orthorhombic Co47Ga16Sn intermetallic (space group Fmm2) by r²SCAN -> highest magnetic moment on any atom 2.18 μ_B, volume magnetization μ0M 1.21 T, magnitude of the spin polarization at the Fermi level 51 %, energetic preference for ferromagnetism over the lowest-lying alternative ordering 45 meV per magnetic atom
rhombohedral Y3VCo8 intermetallic (space group R3m) by r²SCAN -> highest magnetic moment on any atom 1.88 μ_B, volume magnetization μ0M 0.58 T, magnitude of the spin polarization at the Fermi level 27 %
dolomite-type MnSn(BO3)2 by HSE06 -> highest magnetic moment on any atom 4.34 μ_B, volume magnetization μ0M 0.00 T, energetic preference for ferromagnetism over the lowest-lying alternative ordering -1 meV per magnetic atom [experiment: saturation moment per atom = 0.502 μB (powder, in a saturating field, 1.8 K, saturation magnetization in fields up to 14 T)]
Sc5Te4 (space group I4/m) by r²SCAN+rVV10 (remark: the magnetic order is undecided) -> highest magnetic moment on any atom 0.63 μ_B, volume magnetization μ0M 0.21 T, magnitude of the spin polarization at the Fermi level 29 %, energetic preference for ferromagnetism over the lowest-lying alternative ordering 4 meV per magnetic atom
tetragonal Fe4CoB2P (space group I4/mcm) by r²SCAN -> highest magnetic moment on any atom 2.12 μ_B, volume magnetization μ0M 1.44 T, magnitude of the spin polarization at the Fermi level 54 %, energetic preference for ferromagnetism over the lowest-lying alternative ordering 6 meV per magnetic atom [experiment: Fe4CoB2P (alloy, tetragonal Cr5B3 type, I4/mcm): saturation moment per atom = 0.8387 μB (5 K, SQUID magnetometry)]
tetragonal CoCd3Zn4Sn8Sb16 (space group I-4) by r²SCAN+rVV10 -> highest magnetic moment on any atom 2.05 μ_B, volume magnetization μ0M 0.00 T, energetic preference for ferromagnetism over the lowest-lying alternative ordering -49 meV per magnetic atom
tetragonal Cr8Ru intermetallic (space group I4/mmm) by r²SCAN+rVV10 -> highest magnetic moment on any atom 2.43 μ_B, volume magnetization μ0M 0.00 T, magnitude of the spin polarization at the Fermi level 0.00 %, energetic preference for ferromagnetism over the lowest-lying alternative ordering -232 meV per magnetic atom
monoclinic cobalt rhodium iridium arsenide (Co23Rh24IrAs24) (space group Pm) by r²SCAN -> highest magnetic moment on any atom 1.20 μ_B, volume magnetization μ0M 0.25 T, magnitude of the spin polarization at the Fermi level 47 %, energetic preference for ferromagnetism over the lowest-lying alternative ordering 5 meV per magnetic atom
trigonal ScCo3Al2 intermetallic (space group P-3m1) by r²SCAN -> highest magnetic moment on any atom 0.76 μ_B, volume magnetization μ0M 0.00 T, magnitude of the spin polarization at the Fermi level 0.00 %, energetic preference for ferromagnetism over the lowest-lying alternative ordering -11 meV per magnetic atom
LuFe10Si2 (space group C2/m) by r²SCAN -> highest magnetic moment on any atom 2.77 μ_B, volume magnetization μ0M 1.69 T, magnitude of the spin polarization at the Fermi level 31 %, energetic preference for ferromagnetism over the lowest-lying alternative ordering 150 meV per magnetic atom
Zr2NiAl3 (space group R-3m) by r²SCAN -> highest magnetic moment on any atom 0.43 μ_B, volume magnetization μ0M 0.00 T, magnitude of the spin polarization at the Fermi level 0.00 %, energetic preference for ferromagnetism over the lowest-lying alternative ordering -10 meV per magnetic atom
monoclinic magnesium vanadium oxide (Mg4VO5) (space group C2/m) by r²SCAN+U -> highest magnetic moment on any atom 2.20 μ_B, volume magnetization μ0M 0.00 T, energetic preference for ferromagnetism over the lowest-lying alternative ordering -142 meV per magnetic atom
perovskite gadolinium manganite by r²SCAN -> highest magnetic moment on any atom 6.85 μ_B, volume magnetization μ0M 0.60 T, energetic preference for ferromagnetism over the lowest-lying alternative ordering -14 meV per magnetic atom
monoclinic silver copper iron oxide (Ag2CuFeO4) (space group C2/m) by r²SCAN+U -> highest magnetic moment on any atom 3.78 μ_B, volume magnetization μ0M 0.07 T, magnitude of the spin polarization at the Fermi level 56 %, energetic preference for ferromagnetism over the lowest-lying alternative ordering -14 meV per magnetic atom
cubic scandium magnesium antimonide (Sc32MgSb31) (space group Im-3m) by r²SCAN -> highest magnetic moment on any atom 0.29 μ_B, volume magnetization μ0M 0.08 T, magnitude of the spin polarization at the Fermi level 48 %, energetic preference for ferromagnetism over the lowest-lying alternative ordering 9 meV per magnetic atom
orthorhombic magnesium cobalt manganese oxide (MgCo2Mn2O8) (space group Imm2) by r²SCAN+U -> highest magnetic moment on any atom 2.65 μ_B, volume magnetization μ0M 0.00 T, energetic preference for ferromagnetism over the lowest-lying alternative ordering -1 meV per magnetic atom